First-principles data

compound	symmetry	system	measured	method	remark	result
Ba2CrNbO6	R-3m	temperature: 300	-	HSE06	without scattering by spins	highest principal lattice thermal conductivity at room temperature from the Peierls–Boltzmann equation with the HSE06 hybrid functional 3.46 W/m·K; direction-averaged LTC in the isotopically pure limit at room temperature (phonon BTE at the HSE06 level) 3.28 W/m·K; κL along a at room temperature (HSE06, BTE) 3.18 W/m·K; κph,b (300 K, HSE06 BTE) 3.18 W/m·K; HSE06 lattice thermal conductivity κ_lat in the c direction at room temperature from the phonon Boltzmann equation 3.46 W/m·K
Al2(CN2)3	R-3c	-	-	HSE06	-	highest principal lattice thermal conductivity at room temperature from the Peierls–Boltzmann equation with the HSE06 hybrid functional 17.27 W/m·K
PtTeO4	P42/m	-	-	HSE06	-	highest principal lattice thermal conductivity at room temperature from the Peierls–Boltzmann equation with the HSE06 hybrid functional 6.80 W/m·K
AgZn2InTe4	I-4	temperature: 300, grain: 20	-	HSE06	-	highest principal lattice thermal conductivity at room temperature from the Peierls–Boltzmann equation with the HSE06 hybrid functional 4.42 W/m·K; direction-averaged LTC in the isotopically pure limit at room temperature (phonon BTE at the HSE06 level) 4.43 W/m·K; 4-phonon scattering normalised by total scattering for heat-transporting modes at room temperature (phonon Boltzmann equation, HSE06 hybrid DFT) 19.2 %; cutoff MFP giving half of the total lattice thermal conductivity at room temperature by the BTE with the HSE06 hybrid functional 172.2 nm; κL along a at room temperature (HSE06, BTE) 4.42 W/m·K; κph,b (300 K, HSE06 BTE) 4.42 W/m·K
LuOF	P21/c	-	-	HSE06	-	highest principal lattice thermal conductivity at room temperature from the Peierls–Boltzmann equation with the HSE06 hybrid functional 8.82 W/m·K
AgInTe2	I-42d	temperature: 300	thermal conductivity 0.015 W/(cm K) (chalcopyrite)	HSE06	-	highest principal lattice thermal conductivity at room temperature from the Peierls–Boltzmann equation with the HSE06 hybrid functional 2.39 W/m·K; direction-averaged LTC in the isotopically pure limit at room temperature (phonon BTE at the HSE06 level) 2.37 W/m·K; 4-phonon scattering normalised by total scattering for heat-transporting modes at room temperature (phonon Boltzmann equation, HSE06 hybrid DFT) 24.9 %; cutoff MFP giving half of the total lattice thermal conductivity at room temperature by the BTE with the HSE06 hybrid functional 181.9 nm; κL along a at room temperature (HSE06, BTE) 2.35 W/m·K; κph,b (300 K, HSE06 BTE) 2.35 W/m·K
CuGaTeS	Cc	temperature: 300	-	HSE06	-	highest principal lattice thermal conductivity at room temperature from the Peierls–Boltzmann equation with the HSE06 hybrid functional 8.09 W/m·K; direction-averaged LTC in the isotopically pure limit at room temperature (phonon BTE at the HSE06 level) 7.03 W/m·K; 4-phonon scattering normalised by total scattering for heat-transporting modes at room temperature (phonon Boltzmann equation, HSE06 hybrid DFT) 11.9 %; cutoff MFP giving half of the total lattice thermal conductivity at room temperature by the BTE with the HSE06 hybrid functional 158.8 nm; κL along a at room temperature (HSE06, BTE) 6.85 W/m·K; κph,b (300 K, HSE06 BTE) 5.93 W/m·K
Mg2InAsN4	Pmn21	-	-	HSE06	-	highest principal lattice thermal conductivity at room temperature from the Peierls–Boltzmann equation with the HSE06 hybrid functional 43.29 W/m·K
Ca4PtO6	R-3c	-	-	HSE06	-	highest principal lattice thermal conductivity at room temperature from the Peierls–Boltzmann equation with the HSE06 hybrid functional 4.95 W/m·K
spinel ZnGa2O4	-	temperature: 300	thermal conductivity 19.46 W/(m K) (polycrystal, 295 K)	HSE06	-	highest principal lattice thermal conductivity at room temperature from the Peierls–Boltzmann equation with the HSE06 hybrid functional 23.32 W/m·K; direction-averaged LTC in the isotopically pure limit at room temperature (phonon BTE at the HSE06 level) 23.68 W/m·K; 4-phonon scattering normalised by total scattering for heat-transporting modes at room temperature (phonon Boltzmann equation, HSE06 hybrid DFT) 4.2 %; cutoff MFP giving half of the total lattice thermal conductivity at room temperature by the BTE with the HSE06 hybrid functional 182.2 nm; κL along a at room temperature (HSE06, BTE) 23.32 W/m·K; κph,b (300 K, HSE06 BTE) 23.32 W/m·K
Sn2Te3	Pnma	temperature: 300	-	HSE06+D3	without scattering by electrons	highest principal lattice thermal conductivity at room temperature from the Peierls–Boltzmann equation with the HSE06 hybrid functional 1.66 W/m·K; direction-averaged LTC in the isotopically pure limit at room temperature (phonon BTE at the HSE06 level) 0.83 W/m·K; κL along a at room temperature (HSE06, BTE) 0.46 W/m·K; κph,b (300 K, HSE06 BTE) 1.66 W/m·K; HSE06 lattice thermal conductivity κ_lat in the c direction at room temperature from the phonon Boltzmann equation 0.36 W/m·K
BaNi2(AsO4)2	R-3	temperature: 300	-	HSE06	without scattering by spins	highest principal lattice thermal conductivity at room temperature from the Peierls–Boltzmann equation with the HSE06 hybrid functional 2.77 W/m·K; direction-averaged LTC in the isotopically pure limit at room temperature (phonon BTE at the HSE06 level) 2.26 W/m·K; κL along a at room temperature (HSE06, BTE) 2.77 W/m·K; κph,b (300 K, HSE06 BTE) 2.77 W/m·K; HSE06 lattice thermal conductivity κ_lat in the c direction at room temperature from the phonon Boltzmann equation 1.21 W/m·K
Mg3FeO4	C2/m	temperature: 300	-	HSE06	without scattering by spins	highest principal lattice thermal conductivity at room temperature from the Peierls–Boltzmann equation with the HSE06 hybrid functional 21.19 W/m·K; direction-averaged LTC in the isotopically pure limit at room temperature (phonon BTE at the HSE06 level) 18.81 W/m·K; κL along a at room temperature (HSE06, BTE) 18.87 W/m·K; κph,b (300 K, HSE06 BTE) 15.57 W/m·K; HSE06 lattice thermal conductivity κ_lat in the c direction at room temperature from the phonon Boltzmann equation 20.02 W/m·K
YAlO3	Pnma	-	-	HSE06	-	highest principal lattice thermal conductivity at room temperature from the Peierls–Boltzmann equation with the HSE06 hybrid functional 11.88 W/m·K; ΔκL/κL from natural to isotopically pure composition (HSE06, 300 K) 0.26 %
chalcopyrite AgInSe2	I-42d	temperature: 300	thermal conductivity 3 W/(m K) (chalcopyrite, 300 K)	HSE06	-	highest principal lattice thermal conductivity at room temperature from the Peierls–Boltzmann equation with the HSE06 hybrid functional 1.55 W/m·K; direction-averaged LTC in the isotopically pure limit at room temperature (phonon BTE at the HSE06 level) 1.52 W/m·K; 4-phonon scattering normalised by total scattering for heat-transporting modes at room temperature (phonon Boltzmann equation, HSE06 hybrid DFT) 32.8 %; cutoff MFP giving half of the total lattice thermal conductivity at room temperature by the BTE with the HSE06 hybrid functional 82.0 nm; κL along a at room temperature (HSE06, BTE) 1.49 W/m·K; κph,b (300 K, HSE06 BTE) 1.49 W/m·K
Li2BaMg(PO4)2	P-3	-	-	HSE06	-	highest principal lattice thermal conductivity at room temperature from the Peierls–Boltzmann equation with the HSE06 hybrid functional 2.73 W/m·K